DFT results

r²SCAN predicts that Ga₆Au₂Pd (I4/mmm) has a theoretical band gap of 0.00 eV.
r²SCAN predicts that AgNa₄F₃ (P6₃/mmc) has a theoretical band gap of 0.00 eV.
DD-RSH-CAM with spin-orbit coupling gives BaSi2O5 (Pnma) a theoretical band gap of 9.14 eV.
HSE06 gives Li5CuO4 (P-1) a theoretical band gap of 2.34 eV.
In experiments on NbScPb2O6 (alloy, Pm-3m), the band gap is 3.2 eV (optical absorption edge). r²SCANh predicts that cubic double perovskite NbScPb₂O₆ has a theoretical band gap of 3.70 eV.
r²SCAN gives BiLiP₂O₇ (P1) a theoretical band gap of 4.91 eV.
PBE gives KMnBiTe (Cmmm) a theoretical band gap of 0.00 eV.
PBE gives Mn₂BiLaO₆ (Pmn2₁) a theoretical band gap of 0.00 eV.
HSEsol predicts that Ag₂BaAs₂ (I4/mmm) has a theoretical band gap of 0.00 eV.
HSE06 gives LiAsTeS (C2) a theoretical band gap of 0.61 eV.
HSE06 predicts that AgCs₂H (R-3m) has a theoretical band gap of 1.51 eV.
r²SCAN+rVV10 gives Au₂AgCsS₂ (C2/m) a theoretical band gap of 1.76 eV.
r²SCAN predicts that BiPbCsF₆ (C2/m) has a theoretical band gap of 4.26 eV.
HSE06 gives NaF₃ (C2/m) a theoretical band gap of 3.40 eV.
HSE06 predicts that MgBiO₂Br (Amm2) has a theoretical band gap of 3.53 eV.
HSE06 gives Bi₂Sr₄O (I4mm) a theoretical band gap of 1.43 eV.
PBE predicts that HfMgO₃ (R-3) has a theoretical band gap of 5.03 eV.
HSE06 gives Na4Ag3Cl7 (I4/mmm) a theoretical band gap of 3.12 eV.
HSE06 predicts that FeF₃ (P6₃22) has a theoretical band gap of 5.34 eV.
r²SCAN predicts that Rb2PtAu2 (Cmcm) has a theoretical band gap of 0.00 eV.
HSE06 predicts that Sn₂MgF₆ (P2₁/c) has a theoretical band gap of 4.79 eV.
PBE0 gives Zr₂CaF₁₀ (C2/m) a theoretical band gap of 9.73 eV.
HSE06 predicts that Li2BeSiO4 (I-4) has a theoretical band gap of 8.20 eV.
r²SCAN+rVV10 gives TcMo₂O₈ (C2/m) a theoretical band gap of 1.28 eV.